TiPt2SSe5 (P3m1) (+3% biaxial strain in the (0001) plane, other dimensions held) was studied in HSE06+D3(BJ) (remark: doubtful), where its computed smallest direct gap equals 0.465 eV.

Within HSE06+D3, orthorhombic CIF₃ (Cmc2₁) (+0.75% equibiaxial strain in (010)) is found to have a computed smallest direct gap of 4.762 eV, an energy relative to the unstrained cell of -0.224 meV/atom and a mean in-plane stress, positive in tension of 0.079 GPa.

Within WC, AgCuS (Cmcm) is found to have a computed smallest direct gap of 0.254 eV. As measured, AgCuS (room-temperature orthorhombic (beta), Cmc21) has a band gap of 0.9 eV (optical diffuse reflectance).

Within LAK, MgGa2Se4 (R3m) is found to have a computed smallest direct gap of 0.561 eV. Experimentally, MgGa2Se4 (defect chalcopyrite-like, tetragonal, I-4) has a band gap of 2.96 eV (powder, 300 K, UV-Vis-NIR diffuse reflectance).

rhombohedral Rb₂CaSe₂O₈ (R3̄m) was studied in DSH, where its computed smallest direct gap equals 8.605 eV.

Within HSE06, Li3LuAs2 (P-3m1) is found to have a computed smallest direct gap of 1.974 eV, a hole mass (harmonic mean over directions) of 0.260 m_e, a shear modulus (Hill average) of 51.08 GPa, a Young's modulus (Hill average) of 119.3 GPa, an elastic constant C11 of 136.6 GPa and an elastic constant C12 of 26.72 GPa.

tetragonal MgCdHg₂Se₄ (I4̄2m) (+3% equibiaxial strain in (110)) was studied in HSE12s, where its computed smallest direct gap equals 0.945 eV.

monoclinic AgCd₂AlSe₄ (Cm) (uniaxial ε_[100] = +3%, ε⊥ = 0) was studied in HSE06, where its computed smallest direct gap equals 1.100 eV, its energy relative to the unstrained cell equals 5.383 meV/atom and its uniaxial stress, positive in tension equals 2.216 GPa.

Se2Te (C2) was studied in PBEsol, where its computed smallest direct gap equals 0.617 eV.

rhombohedral CS₁₄ (R3̄m) was studied in Hartree-Fock, where its computed smallest direct gap equals 10.34 eV.

HfSeTe (I212121) was studied in PBEsol, where its computed smallest direct gap equals 1.520 eV.

rhombohedral Al₆MoO₁₂ (R3̄) was studied in HSE06, where its computed smallest direct gap equals 3.991 eV.

Zn4Si3GeO12 (P-1) (at 10 GPa) was studied in HSE06, where its computed smallest direct gap equals 5.761 eV.

Within DD-r2SCANH, monoclinic CsUO₃Br (P2₁/m) ([010] axis strained uniaxially by +2%) is found to have a computed smallest direct gap of 4.923 eV.

Within GLLB-SC, monoclinic Sr₂CaBr₆ (C2/m) ([001] axis strained uniaxially by +1.5%) is found to have a computed smallest direct gap of 7.778 eV.

BeAg2SnSe4 (I-4) was studied in HSE06, where its computed smallest direct gap equals 1.423 eV.

Within HSE06+D3, monoclinic C₁₀H₅F₅Fe (P2₁/m) is found to have a computed smallest direct gap of 4.754 eV.

Within HSE06, monoclinic PbSi₄O₉ (C2) is found to have a computed smallest direct gap of 4.965 eV, a shear modulus (Hill average) of 80.21 GPa, a Young's modulus (Hill average) of 203.3 GPa, a Poisson's ratio (Hill average) of 0.267, a longitudinal speed of sound in a polycrystal of 7.148 km/s and a transverse speed of sound in a polycrystal of 4.030 km/s.

Within rVV10, cubic AlN (Fm3̄m) ([001] axis strained uniaxially by -1.5%) is found to have a computed smallest direct gap of 5.172 eV. As measured, AlN (F-43m) has a smallest direct gap of 5.93 eV (film, spectroscopic ellipsometry).

tetragonal XeF₂ (I4/mmm) was studied in B1WC, where its computed smallest direct gap equals 4.667 eV.

2H-ScCuO2 (P63/mmc) (+1.5% uniaxial strain along [0001]) was studied in HLE17, where its computed smallest direct gap equals 3.015 eV. In the lab, unstrained ScCuO2 (3-layer polytype, R-3m) shows an optical gap of 3.88 eV (powder, UV-vis absorption spectra).

Within LDA, monoclinic Sn₂SeTe (Cm) (uniaxial ε_[100] = +1%, ε⊥ = 0) is found to have a computed smallest direct gap of 0.608 eV.

rhombohedral GaBPAs (R3m) (+2.4% equibiaxial strain in (0001), other strain components zero) was studied in evGW0@r2SCAN, where its computed smallest direct gap equals 1.835 eV.

cubic SrMgYTaO₆ (F4̄3m) was studied in B3LYP, where its computed smallest direct gap equals 4.959 eV.

Within PBEsol, triclinic InGa₃Al₂As₂Sb₄ (P1) ([010] axis strained uniaxially by +1%) is found to have a computed smallest direct gap of 0.209 eV.

Cd2SnSSe2 (P-3m1) was studied in mTASK, where its computed smallest direct gap equals 1.630 eV.

Within PBEsol+U, cubic HfO₂ (Pa3̄) (at the lattice parameters of PtO₂) is found to have a computed smallest direct gap of 4.749 eV. Experiment gives unstrained HfO2 (phase not stated) a smallest direct gap of 5.9 eV.

Within HSE06, orthorhombic MgHgZnTe₃ (Imm2) (applied [010]–[001] shear of +1.8%) is found to have a computed smallest direct gap of 1.479 eV, a hole mass (harmonic mean over directions) of 0.265 m_e, an energy relative to the unstrained cell of 0.747 meV/atom and a shear stress of 0.405 GPa.

Within HSE06, PbO2 (Pnma) (+1.5% biaxial strain in the (010) plane, other dimensions held) (remark: doubtful) is found to have a computed smallest direct gap of 0.589 eV.

Within HSE06, tetragonal K₂LiAg₃V₂O₈ (P4̄) is found to have a computed smallest direct gap of 3.172 eV.

Within PBE0@PBE, SnMg2F6 (P-62m) is found to have a computed smallest direct gap of 6.183 eV.

Within LDA, trigonal Ga₃AlSe₂S₂ (P3m1) is found to have a computed smallest direct gap of 1.418 eV.